Simulation summary

## ZnSnO3 in C2/m
SevenNet-0 (machine-learned potential) results
V/N: 12.7 A^3/atom

## triclinic ZrHf3S7Se in P1, hafnium-site vanadium (site 2 of 3), 1 out of 6
DFT-LDA results
remark: doubtful
net spin magnetisation per cell: 0.999 Bohr magnetons
highest spin magnetic moment among all atomic sites: 0.976 Bohr magnetons

## monoclinic MoW2S5Se in Cm
PET-OMat-S+D3(BJ) (machine-learned potential) results
remark: without LO-TO splitting
highest optical phonon frequency at Γ: 431 cm⁻¹

## ZnTe in F-43m, (110) surface, 8.6 Å film
PBE0@PBE results
electron affinity: 2.62 eV
experiment: ZnTe (F-43m): electron affinity 3.5 eV (approximate value)

## wurtzite-kesterite ZnAg2SiS4
r2SCAN meta-GGA results
heat of formation: -0.62 eV/atom

## matlockite-type SrFBr(100) surface in P4/nmm, t_film = 8.3 Å
PET-OMat-S (machine-learned potential) results
γ_surf: 0.38 J/m^2

## monoclinic BiSbSe2Te in C2/m, sheet, 2-layer
PBE0@PBE results
calculated smallest direct gap: 1.446 eV
experiment: bulk BiSbSe2Te (tetradymite solid solution, R-3m): band gap 0.3 eV (77 K, scanning tunneling spectroscopy)

## GaAlO3 in R3c
DFT (PBE) results
lattice parameter a: 4.939 Å
c-axis length: 13.35 Å
mass density: 5.112 g/cc
⟨dNN⟩: 1.902 Å
avg. distance from Al to its 6 NNs: 1.943 Å

## Rh in Fm-3m, neutral N interstitial, 27-atom cell, from the pure elements
LAK results
remark: doubtful: it includes the strain energy of another functional's geometry
E_f: 2.61 eV

## hexagonal WNbTe4 in P-6m2, neutral V_Te (next to 3 Nb), vs. pure elements, 24 atoms/cell
DFT-LDA results
remark: doubtful: it includes the strain energy of another functional's geometry
E_f: 2.17 eV

## spinel ZnIn2O4 in Fd-3m, neutral In vacancy, 28-atom cell
DFT (PBE) results
net spin magnetisation per cell: 3 Bohr magnetons
highest spin magnetic moment among all atomic sites: 0.429 Bohr magnetons

## orthorhombic ReMoSe4 in Pmma, sheet, 2-layer
PBE+D3(BJ) results
density of states N(E) averaged over approximately EF ± 0.2 eV: 0.413 states/eV per atom